DFT results

PET-OMat-S (machine-learned potential) predicts that CsMgAuSe<sub>2</sub> (No. 67) (remark: without LO-TO splitting) has a highest optical phonon frequency at Γ of 311 cm⁻¹.
r2SCAN meta-GGA predicts that Mg3WN3 (Cmcm) (remark: without LO-TO splitting) has a highest optical phonon frequency at Γ of 813 cm⁻¹.
r2SCAN meta-GGA gives H<sub>4</sub>PbNCl<sub>3</sub> (No. 146) (+1.12% shear strain between [1-100] and [0001]) (remark: without LO-TO splitting) a highest optical phonon frequency at Γ of 3417 cm⁻¹.
PET-MAD-S 1.6 (machine-learned potential) gives AgCu<sub>2</sub>AsTe<sub>4</sub> (No. 121) (remark: without LO-TO splitting) a highest optical phonon frequency at Γ of 188 cm⁻¹.
PBEsol+D3(BJ)-ATM gives Al<sub>2</sub>Se<sub>5</sub> (No. 87) (remark: without LO-TO splitting) a highest optical phonon frequency at Γ of 406 cm⁻¹.
GGA-PBEsol predicts that SnHg₂TeSSe (P2₁) (under an applied pressure of 1 GPa) (remark: without LO-TO splitting) has a highest optical phonon frequency at Γ of 269 cm⁻¹.
r2SCAN+D3(BJ) gives P<sub>2</sub>Se<sub>3</sub> (No. 164) (on the lattice of As2Se3) (remark: without LO-TO splitting) a highest optical phonon frequency at Γ of 336 cm⁻¹.
GGA-PBEsol gives Ba<sub>4</sub>B<sub>2</sub>O<sub>6</sub>BrCl (No. 156) (remark: without LO-TO splitting) a highest optical phonon frequency at Γ of 1204 cm⁻¹.
r2SCAN meta-GGA gives ScZrN<sub>2</sub> (No. 123) (-1.5% uniaxial strain along [110], other dimensions held) (remark: without LO-TO splitting) a highest optical phonon frequency at Γ of 542 cm⁻¹.
PET-OMat-S (machine-learned potential) predicts that half-Heusler MgPtSb (No. 216) (+1% biaxial strain in the (110) plane) (remark: without LO-TO splitting) has a highest optical phonon frequency at Γ of 226 cm⁻¹.
MACE-MPA-0 (machine-learned potential) gives PbCdSn<sub>2</sub>Te<sub>4</sub> (No. 10) (remark: without LO-TO splitting) a highest optical phonon frequency at Γ of 112 cm⁻¹.
GGA-PBEsol predicts that Cu2GaAlO4 (P-3m1) (at 4 GPa) (remark: without LO-TO splitting) has a highest optical phonon frequency at Γ of 796 cm⁻¹.
GGA-PBEsol gives SnGe<sub>3</sub>Si<sub>2</sub>N<sub>8</sub> (No. 166) (remark: without LO-TO splitting) a highest optical phonon frequency at Γ of 838 cm⁻¹.
GGA-PBEsol predicts that Cs<sub>2</sub>NaLuI<sub>6</sub> (No. 225) (remark: without LO-TO splitting) has a highest optical phonon frequency at Γ of 152 cm⁻¹.
PET-OMat-S (machine-learned potential) predicts that Zr<sub>3</sub>Ni<sub>2</sub>Ga (No. 123) (remark: without LO-TO splitting) has a highest optical phonon frequency at Γ of 208 cm⁻¹.
PET-OMAD-S (machine-learned potential) predicts that Nb<sub>3</sub>Mo<sub>2</sub>Ru (No. 123) (remark: without LO-TO splitting) has a highest optical phonon frequency at Γ of 258 cm⁻¹.
r2SCAN meta-GGA predicts that CrGe2 (P6222) (on the lattice of CrSi2) (remark: without LO-TO splitting) has a highest optical phonon frequency at Γ of 377 cm⁻¹.
HSE06 hybrid DFT predicts that MnFe<sub>2</sub>Pt<sub>3</sub> (No. 123) (remark: not the ground state; doubtful: the result may have an error that comes from the set-up or the analysis; without LO-TO splitting) has a highest optical phonon frequency at Γ of 196 cm⁻¹.
r2SCAN meta-GGA predicts that Mo<sub>4</sub>GeSn<sub>3</sub> (No. 187) (remark: without LO-TO splitting) has a highest optical phonon frequency at Γ of 263 cm⁻¹.
PET-OMAD-S (machine-learned potential) gives Pd<sub>3</sub>Sn (No. 59) (on the lattice of Ag3Sn) (remark: without LO-TO splitting) a highest optical phonon frequency at Γ of 143 cm⁻¹.
GGA-PBEsol predicts that K<sub>3</sub>NaMoWO<sub>8</sub> (No. 156) (-0.5% uniaxial strain along [11-20]) (remark: without LO-TO splitting) has a highest optical phonon frequency at Γ of 942 cm⁻¹.
vdW-DF3-opt2 predicts that SrSi2-type BaSi<sub>2</sub> (remark: without LO-TO splitting) has a highest optical phonon frequency at Γ of 356 cm⁻¹. Experimentally, BaSi2 (orthorhombic, Pnma) has a highest zone-centre phonon of 486 cm⁻¹ (film, Raman microscopy).
GAM gives CsNO<sub>2</sub> (No. 44) (remark: without LO-TO splitting) a highest optical phonon frequency at Γ of 1372 cm⁻¹.
r2SCAN+rVV10 gives PdSe<sub>2</sub> (No. 14) (-2% biaxial strain in the (001) plane) (remark: without LO-TO splitting) a highest optical phonon frequency at Γ of 262 cm⁻¹. As measured, unstrained PdSe2 (orthorhombic puckered pentagonal layered, Pbca) has a highest zone-centre phonon of 271.5 cm⁻¹ (300 K, Raman).